We ran r2SCAN on pilsenite (Bi4Te3) (R-3m) and found that its V/N is 35.7 A^3/atom. As measured, it has a volume of 34.22 Å³/atom (diffraction).
We ran r2SCAN on Mg56GeSi7N48 (F222) and found that its V/N is 11.4 A^3/atom.
We ran HSE06 on CdBe2Se3 (Fdd2) and found that its V/N is 20.4 A^3/atom.
We ran r²SCAN+rVV10 on ZnInAlS4 (P21/m) and found that its V/N is 21.3 A^3/atom.
When LaAsOS₂ (P2₁/c, #14) is calculated with rev-vdW-DF2, the V/N is 21.7 A^3/atom.
We ran r2SCAN on Zr8Ge7WO32 (I-4) and found that its V/N is 10.6 A^3/atom.
When HoAu₄ (I4/m, #87) is calculated with r2SCAN, the V/N is 18.9 A^3/atom. Experimentally, it has a volume of 18.48 Å³/atom (diffraction).
When KLiSi₂O₅ (P2₁, #4) is calculated with r2SCAN, the V/N is 13.1 A^3/atom. Experiment gives KLiSi2O5 (P21) a volume of 12.99 Å³/atom (150 K, diffraction).
When Sc₅S₇ (C2/m, #12) is calculated with PBEsol, the V/N is 18.6 A^3/atom.
When TaSi (Cmcm, #63) is calculated with r2SCAN, the V/N is 15.1 A^3/atom.
We ran r2SCAN on AgMg₂GaS₄ (Pmn2₁, #31) and found that its V/N is 22.2 A^3/atom.
When Zr₂PCl₂ (P-3m1, #164) is calculated with r²SCAN+D4, the V/N is 21.8 A^3/atom.